Simulation summary

According to TASK, rutile SnO2 has a theoretical band gap E_g of 2.71 eV. Experiment gives it a band gap of 3.8 eV (rutile, powder, UV-vis-NIR diffuse reflectance).

At the DFT-PBEsol level, Li2HfF6 [P-31m] (at 6 GPa) shows a cell volume per atom of 10.1 Å³ per atom. Experiment gives Li2HfF6 (P-31m) at ambient pressure a volume of 11.06 Å³/atom (293 K, diffraction).

According to DFT (r2SCAN), Zr5AlC2 [P-6m2] has a ΔE_f of -0.66 eV per atom.

According to DFT (r2SCAN), PbCd3SeTe3 [Pmm2] has a conduction-band effective mass of 0.27 m_e.

At the DFT (LDA) level, Ru4RhNi [P3m1] shows a mean density of states in a window of roughly ±0.2 eV centred on E_F of 1.045 states/eV per atom.

At the DFT-PBEsol level, Mg6MnAs2 [P-62m] (P-62m ordering, 42% unlike pairs) (remark: not the ground state) shows a cell volume per atom of 20.0 Å³ per atom.

According to DFT-PBEsol, Cd3MgZn2Se5Te [Cm] (sheared by +2.25% between the [100] and [010] axes) has a conduction-band effective mass of 0.08 m_e.

At the rev-vdW-DF2 level, CCl4 [Fdd2] shows a cell volume per atom of 25.7 Å³ per atom.

At the rVV10 level, Cr2Ru [P-3m1] (remark: doubtful) shows a mean density of states in a window of roughly ±0.2 eV centred on E_F of 1.178 states/eV per atom, a spin polarization near E_F of 55.95 % and a largest single-site spin moment (m_max) of 1.554 Bohr magnetons.

At the DFT (LDA) level, Pb2CdSnTe4 [Imma] (Imma ordering, 46% unlike pairs) (remark: doubtful) shows a mean density of states in a window of roughly ±0.4 eV centred on E_F of 0.169 states/eV per atom.

According to DFT-PBEsol, ZnWSe4 [P2/c] has an average Zn-site bond length (6 nearest neighbors) of 2.623 Å.

At the PET-OMAD-S (machine-learned potential) level, MgPb3S4 [R-3m] shows a ΔE_f of -0.75 eV per atom.

According to DFT (LDA), ordered PbS0.5Te0.5 [R-3m] (R-3m ordering, 25% unlike pairs) has a theoretical band gap E_g of 0.51 eV.

At the vdW-DF-cx level, Al5As4Sb [Imm2] (remark: doubtful: it includes the strain energy of another functional's geometry) shows a ΔE_f of -0.41 eV per atom.

At the DFT (r2SCAN) level, InGaAlN3 [P-4m2] (Pmm2 order with 40% unlike pairs) (remark: doubtful: a label or description may not fit the structure that was computed) shows a cell volume per atom of 12.3 Å³ per atom.

At the r2SCAN-L level, IrNiGe2Si2 [R-3m] shows a mean density of states in a window of roughly ±0.2 eV centred on E_F of 0.303 states/eV per atom.

At the DFT (r2SCAN) level, HfFeRhTl [F-43m] shows a mean density of states in a window of roughly ±0.2 eV centred on E_F of 0.291 states/eV per atom, a Fermi velocity averaged over the Fermi surface of 2.409 10⁵ m/s, a Hill-averaged shear modulus G_H of 85.70 GPa, an aggregate Young's modulus Y (VRH) of 222.5 GPa, a C11 of 273.3 GPa and a C12 of 139.4 GPa.

At the MACE-MPA-0 (machine-learned potential) level, KCuSe [P4/nmm] shows a cell volume per atom of 23.6 Å³ per atom. Experimentally, KCuSe (P63/mmc) has a volume of 24.06 Å³/atom (diffraction).

At the DFT (r2SCAN) level, Cu4In3Sb [Cmmm] (remark: doubtful) shows a mean density of states in a window of roughly ±0.2 eV centred on E_F of 0.361 states/eV per atom.

At the DFT (r2SCAN) level, Ga2Al5P4As3 [R3m] shows a cell volume per atom of 21.4 Å³ per atom.

At the DFT-PBEsol level, Mg2Zn3S2Se3 [Imm2] shows a mass density of 4.042 g/cm^3, a mean distance to the closest neighbouring atom of 2.425 Å, a lattice constant a of 3.970 Å, a b of 3.983 Å, a c-axis length of 28.36 Å and an average Mg-site bond length (4 nearest neighbors) of 2.518 Å.

At the MACE-MPA-0 (machine-learned potential) level, NbMoSn2S8 [C2/m] shows a Hill-averaged shear modulus G_H of 22.68 GPa, an aggregate Young's modulus Y (VRH) of 56.86 GPa, a Poisson's ratio (Voigt–Reuss–Hill average) of 0.254, a v_L (polycrystal) of 4.039 km s⁻¹, a transverse acoustic velocity v_T in polycrystalline form of 2.321 km s⁻¹ and a Debye temperature (elastic) of 272.1 K.

At the r2SCAN+D3(BJ) level, W5Se2 [I4/mmm] shows a bulk modulus B_0 of 119 GPa.

At the DFT (r2SCAN) level, CrCo3 [Pmmn] (on the lattice of CrRu3) (remark: doubtful: the cells may be in different spin or electronic states, so their differences needn't come from the stated change) shows a magnetic moment per atom of 2.22 μ_B/atom.